Computed values

Task: estimate the PBEsol+U+SOC result for CeBiTe (P4/nmm, #129).
Answer: magnetic moment 0.21 μ_B/atom

Task: estimate the DFT-HSE06 result for Mn2Co3NiAu2N (Fmm2).
Answer: magnetic moment 1.61 μ_B/atom

Task: estimate the vdW-DF-C09 result for MoPt3S8 (C2/m, #12) (remark: not the ground state).
Answer: magnetic moment 0.13 μ_B/atom

Task: estimate the DFT-r2SCAN result for Hf4Ru3Co (Pmmm, #47) (-0.5% biaxial strain in the (001) plane).
Answer: magnetic moment 0.16 μ_B/atom

Task: estimate the OFR2 result for GaMnIr2 (P4/mmm, #123) (spins up-up-down).
Answer: magnetic moment 0.34 μ_B/atom

Q: What does optB88-vdW give for Mn2Fe5Al (I4/mmm)?
A: The magnetic moment is 1.15 μ_B/atom.

Task: estimate the DFT-PBEsol result for Mn2Co3Al (Cmmm, #65) (+0.5% uniaxial strain along [001]).
Answer: magnetic moment 1.34 μ_B/atom

Q: What does HSE12s give for rutile vanadium(IV) oxide (P4_2/mnm, #136)?
A: The magnetic moment is 0.33 μ_B/atom.

Q: What does DFT-PBEsol give for URu2Si2 (I4/mmm, #139) (remark: not the ground state)?
A: The magnetic moment is 0.00 μ_B/atom.

Q: What does DFT-PBEsol give for Mn4PtPdNi2 (Cmmm, #65) (at 10 GPa)?
A: The magnetic moment is 0.95 μ_B/atom.

Q: What does DFT-PBEsol give for Ni5Cu (P-6m2, #187) (-0.75% biaxial strain in the (0001) plane)?
A: The magnetic moment is 0.46 μ_B/atom.

Q: What does DFT (LDA) give for FePtPdMn (I-4m2, #119)?
A: The magnetic moment is 0.12 μ_B/atom.

Task: estimate the SOGGA result for Co4AgCu (Amm2, #38).
Answer: magnetic moment 1.15 μ_B/atom

Q: What does DFT-r2SCAN give for UCu2Si2 (P4/nmm, #129) (+3% biaxial strain in the (100) plane, other dimensions held)?
A: The magnetic moment is 0.52 μ_B/atom.
Measurements on unstrained UCu2Si2 (I4/mmm) find a saturation moment per atom of 0.31 μB (single crystal, 4.2 K, magnetisation).

Q: What does DFT-PBEsol give for Fe3Rh2PtNi2 (Cm, #8)?
A: The magnetic moment is 1.31 μ_B/atom.

Q: What does vdW-DF-C09 give for Co2CrGaO6 (R3, #146)?
A: The magnetic moment is 0.30 μ_B/atom.

Q: What does DFT-HSE06 give for gallium iron oxide (P6_3/mmc, #194) (spins parallel)?
A: The magnetic moment is 1.00 μ_B/atom.
Measurements on FeGaO3 (orthorhombic Pc2_1n, Pna21) find a saturation moment per atom of 0.09 μB (ceramic, 5 K, vibrating sample magnetometry).

Task: estimate the DFT-r2SCAN result for thortveitite-type dimanganese diphosphate.
Answer: magnetic moment 0.91 μ_B/atom

Task: estimate the DFT (LDA) result for Ba2RuCoO6 (Fm-3m, #225).
Answer: magnetic moment 0.50 μ_B/atom

Task: estimate the DFT-PBEsol result for Ti4Ru2Fe4Ir2Zn3Ga (Fmm2, #42) (at 2 GPa).
Answer: magnetic moment 0.25 μ_B/atom

Task: estimate the WC result for Mn2FePtNi2 (P4mm, #99).
Answer: magnetic moment 1.93 μ_B/atom

Q: What does DFT-PBEsol give for SrFeSn2Ge (I4mm)?
A: The magnetic moment is 0.14 μ_B/atom.

Q: What does DFT-PBEsol give for CoNi (Pm-3m, #221)?
A: The magnetic moment is 1.13 μ_B/atom.
Measurements on CoNi (alloy, Fm-3m) find a saturation moment per atom of 1.235 μB (magnetic induction).

Task: estimate the DFT-r2SCAN result for RbCrSe2 (R-3m, #166) (spins parallel).
Answer: magnetic moment 0.75 μ_B/atom

Q: What does rev-vdW-DF2 give for Fe6SiC2F6 (P-31m, #162) (on the lattice of Ti6SiC2F6)?
A: The magnetic moment is 0.82 μ_B/atom.

Task: estimate the revTPSS result for CrPt6Tl (P4/mmm).
Answer: magnetic moment 0.31 μ_B/atom

Task: estimate the HSEsol result for Zr4FeN2 (Cmcm, #63) (spins ferromagnetic).
Answer: magnetic moment 0.17 μ_B/atom

Q: What does DFT-PBEsol give for CoAg (R-3m, #166) (at 6 GPa)?
A: The magnetic moment is 0.83 μ_B/atom.

Q: What does MS0 give for Co2PdGeSi2 (P4/mmm)?
A: The magnetic moment is 0.26 μ_B/atom.

Task: estimate the DFT-HSE06 result for OsNiF6 (R-3).
Answer: magnetic moment 0.50 μ_B/atom

Task: estimate the TM result for USn3 (P4/mmm, #123).
Answer: magnetic moment 0.00 μ_B/atom

Task: estimate the DFT-PBEsol result for W2Ir3Co3 (P-6m2, #187).
Answer: magnetic moment 0.17 μ_B/atom